DFT results

Sr3GaO2 (strontium gallium oxide) [No. 63]
functional: r2SCAN
ΔE_f: -2.0 eV/atom

samarium monosulfide [No. 225]
functional: r2SCAN
ΔE_f: -2.3 eV/atom
measured: formation enthalpy = -430.9 kJ/mol, or -2.233 eV/atom (298 K)

NiHfTe4 (nickel hafnium telluride) [No. 13]
functional: r2SCAN+rVV10
ΔE_f: -0.5 eV/atom

O1-nickel dioxide
functional: r2SCAN+U+rVV10
ΔE_f: -0.7 eV/atom

thorium monocarbide [No. 160]
functional: r2SCAN
ΔE_f: -0.4 eV/atom
measured: ThC (Fm-3m): formation enthalpy = -123.8 kJ/mol, or -0.6418 eV/atom (298 K, standard enthalpy of formation)

Pb2InGaTe5 (lead indium gallium telluride) [No. 61]
functional: r2SCAN+rVV10
ΔE_f: -0.4 eV/atom

SrCuMn2O5 (strontium copper manganese oxide) [No. 19]
functional: r2SCAN+U
ΔE_f: -2.0 eV/atom

CsGaSe2-mC16 [No. 15]
functional: HSEsol
ΔE_f: -1.1 eV/atom

Pd6Sc5Te18 (palladium scandium telluride) [No. 12], no spin
functional: r2SCAN+rVV10
ΔE_f: -0.8 eV/atom

Cu2Ni3S4 (copper nickel sulfide) [No. 150], no spin
functional: r2SCAN+rVV10
ΔE_f: -0.3 eV/atom

LaAl3Te6 (lanthanum aluminum telluride) [No. 12]
functional: r2SCAN+rVV10
ΔE_f: -0.8 eV/atom

intermetallic TaSn [No. 25]
functional: r2SCAN
ΔE_f: 0.1 eV/atom

MgGe2Bi2 [P1]
functional: r2SCAN+rVV10
ΔE_f: 0.0 eV/atom

Mn2Co4SiAs [No. 123]
functional: r2SCAN
ΔE_f: -0.3 eV/atom

KPO3 [Pbcm], no spin
functional: r2SCAN0
ΔE_f: -2.5 eV/atom
measured: KPO3 (monoclinic, P21/c): formation enthalpy = -1246 kJ/mol

HgBeTe2 (mercury beryllium telluride) [No. 84]
functional: r2SCAN+rVV10
ΔE_f: -0.2 eV/atom

Mo3CrC3 (molybdenum chromium carbide) [No. 31]
functional: r2SCAN
ΔE_f: -0.1 eV/atom

Na2CdZnBr4 (sodium cadmium zinc bromide) [No. 121]
functional: r2SCAN
ΔE_f: -1.0 eV/atom

GdSc3O6 (gadolinium scandium oxide) [No. 62]
functional: r2SCAN
ΔE_f: -3.8 eV/atom

SrFeSi2O6 [No. 60]
functional: r2SCAN+U
ΔE_f: -2.9 eV/atom

intermetallic Co3NiPt5 [No. 63]
functional: r2SCAN
ΔE_f: -0.1 eV/atom

YGa3N4 (yttrium gallium nitride) [No. 31]
functional: r2SCAN
ΔE_f: -0.8 eV/atom

Hg2Ti4N3 [R-3m]
functional: r2SCAN
ΔE_f: -1.4 eV/atom

rubidium ruthenate [No. 62]
functional: r2SCAN
ΔE_f: -1.5 eV/atom